Computed values

Calculations on A15 Mo₃Os [Pm-3n] (ε_biax = +2.4% in the (001) plane) with r2SCAN yield a density of states within about 0.2 eV of the Fermi energy of 0.999 states/eV per atom, an E_strain of 30.27 meV atom⁻¹ and a half-trace of the in-plane stress tensor (compression negative) of 12.64 GPa. With MACE-MPA-0 (machine-learned potential), we obtain for GeO2 [I4/m] (remark: doubtful: it includes the strain energy of another functional's geometry) an energy relative to the rutile phase of 30.61 meV atom⁻¹. Calculations on rhombohedral ordered NaTa₀.₅Nb₀.₅O₃ [R3] (ε_biax = +1% in the (0001) plane) with CHGNet 0.3.0 (machine-learned potential) yield an E_strain of 1.394 meV atom⁻¹ and a half-trace of the in-plane stress tensor (compression negative) of 1.807 GPa. With PBEsol, we obtain for PtPdSi2 [Pmc21] (+1.2% biaxial strain in the (010) plane) a mean atomic volume of 14.9 Å3/atom. With LDA, we obtain for tetragonal MoN₂V [P4/mmm] (in the ZrVN₂ lattice) (remark: doubtful) a spin polarization ratio near the Fermi energy of 23.51 % and a largest local spin magnetic moment μ_spin of 0.825 Bohr magnetons. Calculations on rhombohedral IMg₂P [R3m] with GW (G₀W₀@PBE) yield a calculated E_g of 2.16 eV. Calculations on rock salt ClLi [Fm-3m] with PBE0@PBE yield a calculated E_g of 8.56 eV. Experiment gives ClLi (Fm-3m) a band gap of 9.4 eV. Calculations on triclinic ordered Sn₀.₂₅Ge₀.₂₅Si₀.₅O₂ [P1] (ε_biax = +1.5% in the (001) plane) with HSE06@PBE yield a calculated E_g of 4.89 eV. Calculations on rhombohedral MnO₆PbTi₂ [R3] with PBEsol yield a ΔE_f of -2.31 eV atom⁻¹. Calculations on rhombohedral ordered Cd₀.₂Mg₀.₈S₀.₆Se₀.₄ [R3m] with PBEsol yield a ΔE_f of -1.18 eV atom⁻¹. With PBEsol, we obtain for Cu3Au-type Ag₃Au a mean atomic volume of 16.7 Å3/atom. With RPBE, we obtain for hexagonal Mn₃Sn [P6₃/mmc] (FM ordering) a magnetic moment of 1.33 μB per atom.